{"formula": "Rb3CrTe4", "sg": "I-43m", "case": "-1.5% (001) biaxial strain, out-of-plane dimension fixed", "xc": "SOGGA", "total magnetic moment per atom [Bohr magnetons per atom]": 0.12}
{"formula": "Ti2Mo5Co", "sg": "Pmmm", "case": "+3% uniaxial strain along [100]", "xc": "HSEsol", "total magnetic moment per atom [Bohr magnetons per atom]": 0.16}
{"formula": "TaMoCo3Cu", "sg": "R3m", "xc": "PBEsol", "total magnetic moment per atom [Bohr magnetons per atom]": 0.09}
{"formula": "CsUTiTe5", "sg": "Pmma", "case": "biaxial ε_∥ = +2.4%, (001) plane", "xc": "AM05", "total magnetic moment per atom [Bohr magnetons per atom]": 0.24}
{"formula": "TiAlTa2O8", "sg": "I-4", "xc": "PBEsol", "total magnetic moment per atom [Bohr magnetons per atom]": 0.08}
{"formula": "NiFe", "sg": "R-3m", "expt.": "Fe0.5Ni0.5 (alloy, Fm-3m): saturation moment per atom 1.65 μB (magnetisation)", "xc": "HSE06", "total magnetic moment per atom [Bohr magnetons per atom]": 1.92}
{"formula": "MnAu7", "sg": "I4/mmm", "xc": "HSE06", "total magnetic moment per atom [Bohr magnetons per atom]": 0.00}
{"formula": "TiAl3-type VPt3", "case": "magnetic ordering: ferromagnetic", "expt.": "VPt3 (I4/mmm): saturation moment per atom 0.025 μB (4.2 K, high-field magnetization to 150 kOe)", "xc": "PBEsol", "total magnetic moment per atom [Bohr magnetons per atom]": 0.12}
{"formula": "L12 Fe3Ga", "sg": "Pm-3m", "case": "uniaxial strain ε = -1.5% along [111]", "xc": "PBEsol", "total magnetic moment per atom [Bohr magnetons per atom]": 1.70}
{"formula": "MnFe2MgN", "sg": "P4/mmm", "case": "+2% biaxial strain in the (001) plane, other dimensions held", "xc": "LDA", "total magnetic moment per atom [Bohr magnetons per atom]": 0.70}
{"formula": "TaCo", "sg": "Pm-3m", "xc": "r2SCAN+SOC", "remark": "not the ground state", "total magnetic moment per atom [Bohr magnetons per atom]": 0.92}
{"formula": "Ag3VSe4", "sg": "Imm2", "xc": "r2SCAN", "total magnetic moment per atom [Bohr magnetons per atom]": 0.07}
{"formula": "Mo3Co3Cu", "sg": "R3m", "case": "at 12 GPa", "xc": "PBEsol", "total magnetic moment per atom [Bohr magnetons per atom]": 0.25}
{"formula": "Ti3Cr5", "sg": "Im-3m", "case": "in the V3Cr5 lattice", "xc": "AM05", "total magnetic moment per atom [Bohr magnetons per atom]": 0.00}
{"formula": "Mn2Fe3Pt2Ni", "sg": "Pmm2", "case": "pressurized to 9 GPa", "xc": "r2SCAN", "remark": "not the ground state", "total magnetic moment per atom [Bohr magnetons per atom]": 2.26}
{"formula": "MnAl", "sg": "Pm-3m", "case": "spins up-up-down-down", "xc": "PBEsol+SOC", "total magnetic moment per atom [Bohr magnetons per atom]": 0.00}
{"formula": "Sc2Ru3Co", "sg": "R-3m", "case": "uniaxial strain ε = -1% along [0001]", "xc": "WC", "total magnetic moment per atom [Bohr magnetons per atom]": 0.09}
{"formula": "Fe3Co3Ni", "sg": "I4mm", "case": "biaxial ε_∥ = +1.2%, (110) plane", "xc": "r2SCAN", "total magnetic moment per atom [Bohr magnetons per atom]": 2.07}
{"formula": "Ti6CrMn5", "sg": "Cmmm", "xc": "r2SCAN", "remark": "doubtful", "total magnetic moment per atom [Bohr magnetons per atom]": 0.57}
{"formula": "FeGaI6", "sg": "Cm", "case": "pressurized to 2 GPa", "xc": "r2SCAN+D3(BJ)", "total magnetic moment per atom [Bohr magnetons per atom]": 0.62}
{"formula": "BaFePtP2", "sg": "F222", "case": "-3% uniaxial strain along [110]", "xc": "r2SCAN", "total magnetic moment per atom [Bohr magnetons per atom]": 0.00}
{"formula": "Cr5Fe3", "sg": "Cmmm", "xc": "mTASK", "remark": "doubtful", "total magnetic moment per atom [Bohr magnetons per atom]": 0.47}
{"formula": "NaRuBiSbO6", "sg": "R3", "xc": "r2SCAN", "total magnetic moment per atom [Bohr magnetons per atom]": 0.10}
{"formula": "V4ZrS10", "sg": "P-3m1", "xc": "rev-vdW-DF2", "total magnetic moment per atom [Bohr magnetons per atom]": 0.17}
{"formula": "TaCo2Al", "sg": "Fm-3m", "expt.": "saturation moment per atom 0.375 μB (L2_1)", "xc": "PBEsol+SOC", "remark": "doubtful: the smearing may have much effect on the result", "total magnetic moment per atom [Bohr magnetons per atom]": 0.48}
{"formula": "UCuAs2", "sg": "P4/nmm", "case": "biaxial ε_∥ = +1.5%, (001) plane", "expt.": "unstrained UCuAs2 (P4/nmm): saturation moment per atom 0.3175 μB (single crystal, magnetisation)", "xc": "LDA", "total magnetic moment per atom [Bohr magnetons per atom]": 0.51}
{"formula": "Ir2CoNiAl4", "sg": "P4mm", "xc": "PBEsol+SOC", "total magnetic moment per atom [Bohr magnetons per atom]": 0.07}
{"formula": "MnAt2", "sg": "C2/m", "xc": "optB86b-vdW", "total magnetic moment per atom [Bohr magnetons per atom]": 0.00}
{"formula": "Co2Pd3Fe4", "sg": "C2/m", "xc": "PBEsol", "total magnetic moment per atom [Bohr magnetons per atom]": 1.70}
{"formula": "TiCoBi", "sg": "F-43m", "case": "on the lattice of TiCoSb", "xc": "SCAN", "total magnetic moment per atom [Bohr magnetons per atom]": 0.00}
{"formula": "Cu2CoCrO4", "sg": "P-3m1", "case": "collinear up-up-down state", "xc": "AK13", "total magnetic moment per atom [Bohr magnetons per atom]": 0.12}
{"formula": "NiVO4", "sg": "C2/m", "xc": "HSE06", "total magnetic moment per atom [Bohr magnetons per atom]": 0.17}